First-principles data

When a copper substitutional on nickel (CuNi) in magnesium nickel phosphide (MgNi₂P₂) [I4/mmm] (1 in 10) is calculated with r2SCAN meta-GGA, the lattice constant a is 3.820 Å, the lattice constant c is 9.055 Å, the mean distance from the doped site to its 4 nearest neighbours is 2.303 Å and the change in volume per atom is 0.810 %.

We ran HSE06 hybrid DFT on Cd₃SeTe₂ [P2] and found that its lattice constant a is 6.428 Å, its lattice constant b is 19.26 Å and its lattice constant c is 6.422 Å.

When the Sc-Cr-Pt compound Sc₂CrPt₉ [P4/mmm] is calculated with r2SCAN meta-GGA, the lattice constant a is 3.950 Å and the lattice constant c is 11.89 Å.

When a tin substitutional on iridium (SnIr) in hafnium zirconium iridium nitride (Hf₂ZrIrN) [Cmcm] (1 in 6) is calculated with r2SCAN meta-GGA, the lattice constant a is 3.296 Å, the lattice constant b is 11.47 Å, the lattice constant c is 8.861 Å, the mean distance from the doped site to its 6 nearest neighbours is 2.886 Å and the change in volume per atom is 1.330 %.

When hafnium tantalum molybdenum carbide (HfTa₂MoC₄) [C2/m] is calculated with r2SCAN meta-GGA, the lattice constant a is 10.49 Å, the lattice constant b is 3.157 Å, the lattice constant c is 5.508 Å, the density is 12.65 g/cm³, the mean distance to the nearest neighbour is 2.207 Å and the β of the conventional cell is 99.91 °.

We ran HSE06 hybrid DFT on an arsenic substitutional on phosphorus (AsP) (site 2 of 2) in ordered Rb₀.₅Na₀.₅MgP [P4mm] (25% As) and found that its lattice constant a is 4.401 Å, its lattice constant c is 7.932 Å and its mean distance from the doped site to its 4 nearest neighbours is 2.667 Å.

We ran DFT (PBEsol) on Re substituting for Sn (6-fold site) in Pt2Sn3 [P63/mmc] (4.17% Re) and found that its lattice constant a is 4.347 Å, its lattice constant c is 12.91 Å, its mean distance from the doped site to its 6 nearest neighbours is 2.780 Å and its change in volume per atom is -1.092 %.

We ran r²SCAN+rVV10 on SnSiTe₃ [P-31m] and found that its lattice constant a is 7.106 Å, its lattice constant c is 7.191 Å, its density is 5.593 g/cm³, its mean distance to the nearest neighbour is 2.589 Å and its mean spacing of the layers is 7.191 Å.

When rhombohedral nickel(II) sulfide is calculated with r2SCAN meta-GGA, the lattice constant a is 9.504 Å, the lattice constant c is 3.125 Å, the density is 5.549 g/cm³, the mean distance to the nearest neighbour is 2.246 Å and the shortest distance between two atoms is 2.246 Å. Measurements on NiS (R3m) find a = 9.607, c = 3.143 Å (diffraction) and a density of 5.5 g/cm³ (millerite, specific gravity).

When a magnesium substitutional on silver (MgAg) in Au-Ag-Zn compound Au₆Ag₂Zn₃ [C2/m] (1 in 6) is calculated with r2SCAN meta-GGA (remark: doubtful: the k-mesh, or the interpolation on it, may be too coarse), the lattice constant a is 9.501 Å, the lattice constant b is 3.738 Å and the lattice constant c is 10.62 Å.

We ran DFT (PBEsol) on Heusler MnFe₂Si and found that its lattice constant a is 5.521 Å. As measured, it has a = 5.685 Å (polycrystal, 295 K, X-ray diffraction).

We ran r2SCAN meta-GGA on a hafnium substitutional on strontium (HfSr) in Sr-Pd-Zn-Ga compound SrPdZnGa [R3m] (1 in 8) and found that its lattice constant a is 4.367 Å, its lattice constant c is 15.96 Å, its mean distance from the doped site to its 11 nearest neighbours is 3.099 Å and its change in volume per atom is -3.538 %.